Q: What does hybrid DFT (HSE06) give for BiSbTeS$_2$ (R$\bar{3}$m, no. 166)?
A: The calculated electronic band gap is 1.14 eV.

Measurements on RuSbTe (P21/c) find a band gap of 0.5 eV (thermal gap, from data above 500 K, resistivity vs temperature).
Q: What does hybrid DFT (HSE06) give for arsenopyrite-type RuSbTe (P21/c)?
A: The calculated electronic band gap is 1.09 eV.

Task: estimate the r2SCANh result for NaNbMoO$_6$ (P2$_1$, no. 4).
Answer: calculated electronic band gap 3.45 eV

Q: What does DFT (r2SCAN) give for Pb(SCN)Cl (P$\bar{1}$, no. 2)?
A: The calculated electronic band gap is 3.05 eV.

Q: What does hybrid DFT (HSE06) give for K$_2$Sc$_2$Se$_3$S (R3m, no. 160)?
A: The calculated electronic band gap is 2.22 eV.

Q: What does hybrid DFT (HSE06) give for Cu$_3$TaTe$_3$Se (R3m, no. 160)?
A: The calculated electronic band gap is 1.75 eV.

Task: estimate the r2SCAN+rVV10 result for Cs$_2$BaTe$_2$ (P$\bar{3}$m1, no. 164).
Answer: calculated electronic band gap 2.31 eV

Q: What does DFT-PBEsol give for rubidium tantalate (R3m, no. 160)?
A: The calculated electronic band gap is 2.26 eV.

Q: What does hybrid DFT (HSE06) give for C3N4 (I-42m)?
A: The calculated electronic band gap is 4.31 eV.

Task: estimate the DD-r2SCANH with spin-orbit coupling result for SrGeF (R-3m).
Answer: calculated electronic band gap 1.39 eV

Q: What does hybrid DFT (HSE06) give for InNbO$_3$ (R$\bar{3}$, no. 148)?
A: The calculated electronic band gap is 1.26 eV.

Measurements on NaI (Fm-3m) find a band gap of 5.9 eV (at an uncertain temperature).
Task: estimate the DD-r2SCANH with spin-orbit coupling result for NaCl-type sodium iodide.
Answer: calculated electronic band gap 5.82 eV

Task: estimate the DFT (r2SCAN) result for Ni4P5S3 (R3).
Answer: calculated electronic band gap 0.00 eV

Task: estimate the DFT-PBEsol result for Mg$_2$ScNbO$_6$ (R3, no. 146).
Answer: calculated electronic band gap 3.83 eV

When RbCl (rock salt, Fm-3m) is measured, the band gap is 8.5 eV (mostly low-temperature values).
Task: estimate the r2SCAN+rVV10 result for RbCl (Pm-3m).
Answer: calculated electronic band gap 5.86 eV

Experimentally, NaAsS2 (P21/c) has a band gap of 2.23 eV.
Q: What does hybrid DFT (HSE06) give for NaAsS$_2$ (Cc, no. 9)?
A: The calculated electronic band gap is 2.25 eV.

Q: What does GW (G0W0 from r2SCAN) give for Mg$_2$PtO$_4$ (Imma, no. 74)?
A: The calculated electronic band gap is 3.45 eV.

When AgNbO3 (perovskite) is measured, the band gap is 2.8 eV.
Task: estimate the hybrid DFT (HSE06) result for AgNbO3 (Ima2).
Answer: calculated electronic band gap 3.33 eV

Task: estimate the r2SCAN+rVV10 result for K$_2$AgSbBr$_6$ (Fm$\bar{3}$m, no. 225).
Answer: calculated electronic band gap 0.99 eV

Task: estimate the DD-r2SCANH with spin-orbit coupling result for rubidium tetrafluoroborate (I4$_1$/amd, no. 141).
Answer: calculated electronic band gap 14.65 eV

Task: estimate the DFT-PBE result for La$_2$Ge (I4/mcm, no. 140).
Answer: calculated electronic band gap 0.00 eV

Q: What does DFT (r2SCAN) give for RhIrS$_3$ (P2/c, no. 13)?
A: The calculated electronic band gap is 0.55 eV.

Q: What does GW (G0W0 from r2SCAN) give for TiRuTe (F-43m) (start: r²SCAN)?
A: The calculated electronic band gap is 1.21 eV.

Task: estimate the DFT (r2SCAN) result for Hg$_3$Tl$_4$Pb$_3$ (P6$_3$mc, no. 186).
Answer: calculated electronic band gap 0.00 eV